Computed values

Compound	Symmetry	Case	Theory	Remark	Result	measured
NbIn5Al	P4/mmm	-	r2SCAN	-	volume 23.9 Å³ per atom	-
Sr3WTe5	I4/mcm	-	r2SCAN	-	density 5.79 g/cm³; energy above competing phases 355 meV/atom; cohesive energy 3.79 eV/atom; states at Fermi level 0.20 per eV per atom	-
Bi2O3	P31, #144	-	r2SCAN	-	volume 17.4 Å³ per atom	Bi2O3 (P-421c): volume = 16.88 Å³/atom (diffraction)
Sc2O3	Immm, #71	-	r2SCAN	-	net moment 0.00 μB per atom	-
CaCl2F12	P-3, #147	-	r2SCAN	-	shear modulus 3 GPa; Young's modulus 9 GPa	-
Pb2Cd4HfO8	I4/mmm, #139	(103)-oriented surface	r2SCAN	-	surface energy 0.44 J/m²	-
PtInS4	P3, #143	-	r2SCAN+rVV10	-	density 5.38 g/cm³; energy above competing phases 42 meV/atom; cohesive energy 4.01 eV/atom; states at Fermi level 0.02 per eV per atom	-
Ti2Co2In	P4/mbm	-	r2SCAN	-	net moment 0.00 μB per atom	-
MnCo2B2	Cmmm, #65	-	r2SCAN	the magnetic order is undecided	largest atomic moment 3.75 μB; magnetisation 1.53 T; size of the spin polarisation at Fermi level 11 %; lead of parallel spins over the best other order 2 meV per magnetic atom	-
BaSnGe	P-3m1	-	r2SCAN	-	net moment 0.00 μB per atom	-
Cu5ScO4	Pc, #7	-	r2SCAN	-	volume 11.4 Å³ per atom	-
HoCdMnScO6	P-1	-	r2SCAN+U	-	density 7.00 g/cm³; energy above competing phases 42 meV/atom	-
CsMnIrH6	P212121	-	r2SCAN	-	energy of formation -0.29 eV per atom	-
Ta6IrAu	Pm-3, #200	(211)-oriented surface	r2SCAN	-	work function 4.10 eV	-
Be4BN	I41/amd, #141	-	r2SCAN	-	net moment 0.00 μB per atom	-
In4C4PH12ClF12	Cm, #8	-	HSE06	-	calculated least direct gap 3.82 eV; calculated band gap with spin-orbit coupling 3.81 eV	-
CuNiCoFeO4	P21/m, #11	-	r2SCAN+U	-	largest atomic moment 4.00 μB; magnetisation 0.00 T; lead of parallel spins over the best other order -77 meV per magnetic atom	-
PdTe2	Pa-3, #205	-	r2SCAN	-	shear modulus 25 GPa; Young's modulus 67 GPa	-
Sr2Ru2O7	Ima2, #46	-	HSE06	-	calculated band gap 1.51 eV	-
MoBO3	R-3c, #167	-	r2SCAN+U	-	density 5.06 g/cm³; energy above competing phases -105 meV/atom	-
Ni2MoO5	I41/amd, #141	-	r2SCAN	-	largest altermagnetic splitting 0.29 eV; mean altermagnetic splitting 0.063 eV; lead of the best altermagnetic order over the best other 15.7 meV per magnetic atom	-
anti-bixbyite Mg3As2	-	(110)-oriented surface	r2SCAN	-	surface energy 0.75 J/m²	-
cristobalite-type BPO4	I-4	-	r2SCAN	-	energy of formation -2.47 eV per atom	-
WAsO4	Pmc21, #26	-	r2SCAN+rVV10	-	volume 15.2 Å³ per atom	-
TaSe	R-3m, #166	-	vdW-DF-cx	-	volume 20.5 Å³ per atom	-
Mg2HfV	I4/mmm, #139	-	r2SCAN	-	volume 20.1 Å³ per atom	-
zircon-type YVO4	-	(100)-oriented surface	r2SCAN	-	ionization potential 7.58 eV	-
Ba2Ag2WTe5	P1, #1	-	r2SCAN	-	volume 33.1 Å³ per atom	-
TiAu2	I4/mmm, #139	-	r2SCAN	-	largest atomic moment 0.65 μB; magnetisation 0.00 T; size of the spin polarisation at Fermi level 0.00 %; lead of parallel spins over the best other order -18 meV per magnetic atom	-
Cd4TlBiAs4	P2/m, #10	(11-2)-oriented surface	r2SCAN	perhaps lowered by a distortion	surface energy 0.35 J/m²	-
VCu	P4/mmm	-	r2SCAN	-	energy of formation 0.03 eV per atom	-
Ag2ReCl6	P-31m	-	r2SCAN	-	largest atomic moment 1.78 μB; magnetisation 0.00 T; lead of parallel spins over the best other order -6 meV per magnetic atom	-